Simulation summary

monoclinic C<sub>3</sub>H<sub>3</sub>BrN<sub>2</sub>O<sub>3</sub> in No. 11 | rVV10 | m<sub>e</sub>* 4.11 m_0
Ta3Co3Al2 in R32 | HSE06 | theoretical band gap 0.00 eV
In2CoAu3Sn3 in P3m1 | r2SCAN+rVV10 (remark: not the ground state) | enthalpy of formation -0.03 eV/atom
AgCuK₂Te₂ in #187 | r2SCAN | compression modulus 29 GPa
monoclinic Au<sub>2</sub>HgSiSSe<sub>3</sub> in No. 8 | PBE0 | theoretical E<sub>g</sub> (direct) 1.785 eV
orthorhombic Pb<sub>3</sub>HgSe<sub>2</sub>Te<sub>2</sub> in No. 38 | PET-OMat-S (machine-learned potential) (remark: without LO-TO splitting) | maximum zone-center phonon frequency (no LO-TO splitting) 145 cm^-1
rhombohedral intermetallic AuAg in No. 166 | HSE06 | DOS near E<sub>F</sub> (about ±0.2 eV) 0.228 states/eV per atom | avg. Fermi velocity v<sub>F</sub> 15.94 10⁵ m/s
orthorhombic lead silicide PbSi<sub>5</sub> in No. 42 | OFR2 | theoretical band gap 0.00 eV
trigonal magnesium hafnium nitride MgHfN<sub>2</sub> in No. 156, -1.5% biaxial strain in the (11-20) plane, other dimensions held | PBEsol | theoretical E<sub>g</sub> (direct) 3.155 eV
trigonal Hf<sub>4</sub>TiS<sub>5</sub>Se<sub>5</sub> in No. 156 | rVV10 | mean atomic volume 23.7 Å^3/atom
triclinic C<sub>26</sub>H<sub>8</sub>Br<sub>2</sub>F<sub>14</sub>N<sub>2</sub>O<sub>4</sub> in No. 2, at 2 GPa | LDA | mean atomic volume 9.6 Å^3/atom; vs experiment: C26H8Br2F14N2O4 (P-1) at ambient pressure: volume 11.57 Å³/atom (100 K, diffraction)
orthorhombic intermetallic PtCo<sub>3</sub> in No. 44 | LDA | orbital magnetic moment μ<sub>L</sub> of the most magnetic species 0.067 μB
ReNiSn in P-43m | PBEsol | magnetic moment 0.06 Bohr magnetons per atom
Y3Pd2In3 in P-62m, -0.8% biaxial strain in the (0001) plane | HSE06 | mean atomic volume 23.3 Å^3/atom
Li8SnSiO8 in Amm2 | HSE06 (remark: doubtful) | hole eff. mass (directional harmonic avg.) 2.158 m_0
orthorhombic cesium gold arsenide Cs<sub>2</sub>AuAs in No. 63 | r2SCAN+D3(BJ) | mean atomic volume 35.9 Å^3/atom
rhombohedral barium bismuth tantalum oxide Ba<sub>2</sub>BiTaO<sub>6</sub> in No. 148, at 2 GPa | r2SCAN | theoretical E<sub>g</sub> (direct) 2.888 eV; vs experiment: Ba2BiTaO6 (R-3): band gap 3.2 eV (film, 40 nm, optical absorption)
hexagonal copper cobalt germanide CuCoGe in No. 189 | PBEsol | density 8.887 g/cm^3 | average nearest-neighbour interatomic distance 2.359 angstrom | unit cell dimension a 6.283 angstrom | unit-cell parameter c 3.199 angstrom | ⟨d⟩ from the Cu site to its 11 NNs 2.603 angstrom
cubic cesium rubidium lanthanum fluoride Cs<sub>2</sub>RbLaF<sub>6</sub> in No. 225 | r2SCAN | m<sub>e</sub>* 0.50 m_0
Zr3TaSe8 in P-3m1 | r2SCAN+rVV10 | DOS near E<sub>F</sub> (about ±0.4 eV) 0.258 states/eV per atom
orthorhombic molybdenum chromium germanide MoCr<sub>2</sub>Ge in No. 40, at 9 GPa | SevenNet-0 (machine-learned potential) | mean atomic volume 12.8 Å^3/atom
B2 TiRu in Pm-3m | LDA | DOS near E<sub>F</sub> (about ±0.2 eV) 0.262 states/eV per atom | avg. Fermi velocity v<sub>F</sub> 7.142 10⁵ m/s
ilmenite-type ZnTiO3 in R-3, -0.5% uniaxial strain along [0001] | r2SCAN | m<sub>e</sub>* 3.22 m_0
Ba2P2O5 in P4/mmm | PBEsol | mean atomic volume 13.5 Å^3/atom
cubic intermetallic TiMnCoGa in No. 216, -2.4% biaxial strain in the (001) plane, other dimensions held | PBEsol+SOC | magnetic moment 0.23 Bohr magnetons per atom
trigonal lead manganese oxide Pb<sub>2</sub>MnO<sub>3</sub> in No. 164, on the lattice of Ba2MnO3 | PBEsol | maximum spin magnetic moment on a single atom 4.279 μB
NbPt3 in Pm-3m, on the lattice of NbIr3 | PBEsol | DOS near E<sub>F</sub> (about ±0.2 eV) 1.253 states/eV per atom | avg. Fermi velocity v<sub>F</sub> 2.722 10⁵ m/s | G<sub>VRH</sub> 114.7 GPa | Hill-averaged Young's modulus 311.1 GPa | single-crystal elastic constant C11 483.6 GPa | single-crystal elastic constant C12 298.2 GPa
trigonal intermetallic Mn<sub>2</sub>FePt<sub>9</sub> in No. 164 | LDA | theoretical band gap 0.00 eV
rhombohedral C<sub>12</sub>H<sub>12</sub>CrO<sub>6</sub> in No. 146 | PBEsol+DMFT | largest long-lived d-shell local moment in the paramagnetic state 0.000 μB | maximum instantaneous local moment of a d shell 1.673 μB
rhombohedral Pb<sub>4</sub>SSe<sub>2</sub>Te in No. 160, R3m order with 30% unlike pairs | GFN1-xTB (tight binding) | mean atomic volume 26.3 Å^3/atom
LiNbO3-type ZnSnO<sub>3</sub>, +0.75% biaxial strain in the (11-20) plane | BEEF-vdW | m<sub>e</sub>* 0.17 m_0
orthorhombic InGa<sub>5</sub>Al<sub>2</sub>P<sub>2</sub>As<sub>6</sub> in No. 42, -1.5% biaxial strain in the (001) plane | r2SCAN | maximum first-shell Ga–neighbour separation r<sub>max</sub> 2.443 angstrom | strain along the (001) plane normal 1.373 %